When a sheet of aluminium nitride is calculated with PBEsol, the EA is 2.44 eV.
When YScAl₂N₄ (Pmm2) (-0.75% biaxial strain parallel to (100)) is calculated with LAK, the directional harmonic mean hole mass ⟨1/mh*⟩⁻¹ is 0.445 m₀.
When SnGeO4 (I-4m2) (+2.4% uniaxial strain along [001], other dimensions held) is calculated with HSE06@PBE, the computed energy band gap is 2.37 eV.
We ran PBE on platinum and found that its stiffness matrix element C44 is 64.70 GPa, its ν_VRH is 0.397, its aggregate compressional wave velocity VP is 3.919 km/s, its vt (polycrystal) is 1.618 km/s and its Debye temperature from elastic constants is 218.0 K. Measurements on it find a C44 of 73.4 GPa (single crystal, 300 K, inelastic X-ray scattering), a Poisson's ratio of 0.377 (293 K), a longitudinal speed of sound of 3.96 km/s (298 K), a transverse speed of sound of 1730 m/s (293 K) and a Debye temperature of 240 K (low-temperature value).
We ran PBEsol on baddeleyite-type hafnium dioxide (remark: doubtful: it includes the strain energy of another functional's geometry) and found that its formation enthalpy is -3.56 eV/atom. In experiments on it, the formation enthalpy is -1113 kJ/mol, or -3.845 eV/atom (monoclinic, 298 K).
We ran PBEsol on ordered Mg₀.₅Zn₀.₅Cu₃ (P4/mmm) (+0.8% biaxial strain parallel to (110)) and found that its computed energy band gap is 0.00 eV.
We ran PBE+D3(BJ) on Ca₆SnGeO₂ (P4/mmm) (+2.4% biaxial strain parallel to (001)) and found that its mean atomic volume is 21.9 Å³ per atom.
We ran LDA on NbWCr2N2 (P4/nmm) (+1.5% biaxial strain in the (100) plane) and found that its mean atomic volume is 10.8 Å³ per atom.
We ran HSE06 on ordered SnS₀.₅Te₀.₅ (Cm) (remark: doubtful: the step to a band edge, which was taken from another method's bands, may not hold here) and found that its computed energy band gap is 0.00 eV.
When Cs₂AgYCl₆ (Fm3̄m) is calculated with PBEsol, the mean atomic volume is 29.6 Å³ per atom.
We ran PBEsol on SnTiC₂ (R3̄m) (under an applied pressure of 6 GPa) and found that its density of states within about 0.2 eV of the Fermi energy is 0.205 states/eV per atom and its mean Fermi speed is 5.197 10⁵ m/s.
We ran LDA on cobalt tetraphosphide (Immm) and found that its density of states within about 0.2 eV of the Fermi energy is 0.460 states/eV per atom.